Calculated properties

Au₄Zn₄Ge (No. 139)
functional: HSE06
DOS within ~0.2 eV of E_F: 0.247 states/eV per atom

C₃₀H₁₂O₄ (No. 2), at 6 gigapascals
functional: r2SCAN+rVV10
volume: 7.8 A^3/atom
measured: C30H12O4 (P-1) at ambient pressure: volume = 9.64 Å³/atom (100 K, diffraction)

RuMo₃ (No. 11)
functional: vdW-DF-cx
DOS within ~0.2 eV of E_F: 0.949 states/eV per atom

TiSeS₄ (No. 10), (100) in-plane biaxial strain of -3.6%, no out-of-plane cell relaxation
functional: HSE06+D3
lowest photon energy hν with α ≥ 10 μm⁻¹: 1.611 eV
optical reflectance for 589 nm light: 50.84 %
refractive index at 589 nm: 4.285
optical extinction coefficient at a wavelength of 589 nm: 2.633
refractive index at 193 nm: 1.618
optical extinction coefficient at a wavelength of 193 nm: 2.761